DFT results

Formula & Symmetry & System & Functional & Remark & Result & observed \\
\hline
FeCoNi2 & Pmma & - & MACE-MPA-0 (machine-learned potential) & - & compression modulus 191 GPa & - \\
Ni$_4$SiGe$_3$ & No. 6 & - & LDA & doubtful: it includes the strain energy of another functional's geometry & E$_{form}$ -0.41 eV per atom & - \\
Cd7Ge & P4/mmm & - & GGA-PBE & - & density of states within about 0.2 eV of the Fermi energy 0.398 states/eV per atom & - \\
AuIn$_2$ & No. 225 & - & r²SCAN & - & volume 23.7 Å^3/atom & volume 22.91 Å³/atom (diffraction) \\
VSnTe4 & P3m1 & - & PBE+D3(BJ) & - & density of states within about 0.2 eV of the Fermi energy 0.753 states/eV per atom; near-E$_F$ spin polarization 51.82 %; maximum spin magnetic moment on a single atom 1.612 μ_B & - \\
FePt$_2$ & No. 139 & constrained to the FeNi$_2$ lattice & GGA-PBEsol & - & magnetic moment 0.63 Bohr magnetons per atom & - \\
CaF2-type platinum dialuminide & - & (001) in-plane biaxial strain of -1% & GGA-PBEsol & without LO-TO splitting & highest-frequency Γ mode without LO–TO splitting 315 cm-1 & - \\
Ti$_5$TaAl$_2$C$_4$ & No. 156 & (0001) in-plane biaxial strain of -1.2% & r²SCAN & - & relative change in the (0001) interplanar spacing 0.684 % & - \\
Hf$_2$NbVO$_8$ & No. 35 & - & MACE-MPA-0 (machine-learned potential) & - & compression modulus 190 GPa & - \\
Ru (ruthenium) & No. 225 & - & GGA-PBEsol & - & density of states within about 0.2 eV of the Fermi energy 1.053 states/eV per atom; ⟨v$_F$⟩ 6.968 10⁵ m/s; Voigt–Reuss–Hill shear modulus 210.5 GPa; E$_{Hill}$ 523.4 GPa; elastic stiffness c11 527.1 GPa; elastic stiffness c12 246.2 GPa & Ru (P63/mmc): shear modulus 168.6 GPa; Ru (cph, P63/mmc): Young's modulus 417 GPa \\
In7P4As3 & Cm & - & PBE+D3(BJ) & doubtful: it includes the strain energy of another functional's geometry & E$_{form}$ -0.18 eV per atom & - \\
SnSi$_4$Ge$_5$ & No. 8 & -0.75% axial strain in the [010] direction & PET-OMat-S (machine-learned potential) & - & volume 23.2 Å^3/atom & - \\